| formula | space group | system | method | remark | result | observed |
|---|---|---|---|---|---|---|
| Au1 Ba6 Cd1 | #139 | - | DFT-HSE06 | - | volume per atom 50.9 A^3/atom | - |
| Al3 As4 In3 P2 | #8 | - | DFT-PBEsol | - | hole effective mass (harmonic mean over directions) 0.188 m0 | - |
| C32H34N2O2Te2 | #2 | - | rVV10 | - | calculated band gap Eg 0.47 eV | - |
| Al4 Cu1 O8 Zn1 | #216 | external pressure of 4 GPa | DFT-r2SCAN | - | unit cell dimension a 8.029 Å; theoretical density 4.682 g/cc; average nearest-neighbor distance ⟨dNN⟩ 1.904 Å; d_min(Cu–first shell) 1.938 Å; d_max from Cu to its first coordination shell 1.938 Å; (V − V0)/V0 -1.805 % | - |
| alpha-lithium nitride | - | under biaxial strain of +2.4% in the (0001) plane | DFT (LDA) | doubtful | electron effective mass 0.32 m0 | - |
| Cd1 Cs1 F6 Ni1 Rb1 | #216 | ↑↓↑↓ spin stacking of (001) planes | DFT-PBEsol | - | magnetic moment per atom 0.00 μ_B/atom | - |
| Cd1 Cu4 Hf1 | #216 | - | DFT-r2SCAN | - | Poisson's ratio (Voigt–Reuss–Hill average) 0.286; polycrystalline longitudinal sound velocity 4.796 km/s; polycrystalline transverse sound velocity 2.626 km/s; Debye characteristic temperature from elastic data 360.9 K | - |
| manganese(II) oxide | #8 | - | PBEsol+DMFT | - | calculated band gap Eg 2.18 eV | MnO (manganosite, Fm-3m): band gap = 3.6 eV |
| Au1 F5 Si6 | #63 | - | rSCAN | doubtful: it includes the strain energy of another functional's geometry | formation energy per atom -1.04 eV atom⁻¹ | - |
| Ge1 Mn3 | #194 | ε_[1-100] = +2.4%, uniaxial | AM05 | - | density of states within about 0.2 eV of the Fermi energy 1.273 states/eV per atom; DOS spin polarization near EF 47.61 %; maximum local spin moment 1.461 Bohr magnetons | Ge1 Mn3 (P63/mmc): ordered moment = 2.2 μB (for Mn, give or take 0.1, at 10 K, by polarised neutron diffraction, on a single crystal) |
| ScNaSnS4 | Imma | on the lattice of ScAgSnS4 | DFT-HSE06 | - | calculated band gap Eg 1.57 eV | - |
| Hf2 Ni1 Sb1 Ti4 | #6 | - | DFT-r2SCAN | - | d_min(Ti–first shell) 2.462 Å; d_max from Ti to its first coordination shell 3.237 Å | - |
| B1 indium phosphide | - | under biaxial strain of -1% in the (001) plane | MS2 | - | density of states within about 0.2 eV of the Fermi energy 0.499 states/eV per atom; avg. Fermi velocity vF 7.024 10⁵ m/s | - |
| HfSnPtSe6 | R3 | at 1 GPa | r²SCAN+D3(BJ) | - | volume per atom 24.0 A^3/atom | - |
| calcium zirconate | #167 | - | rigid-ion Morse (force field) | without LO-TO splitting | highest-frequency Γ mode without LO–TO splitting 928 1/cm | - |
| Co6 Ge1 Ni1 | #187 | under biaxial strain of -0.75% in the (0001) plane | vdW-DF2 | - | volume per atom 11.9 A^3/atom | - |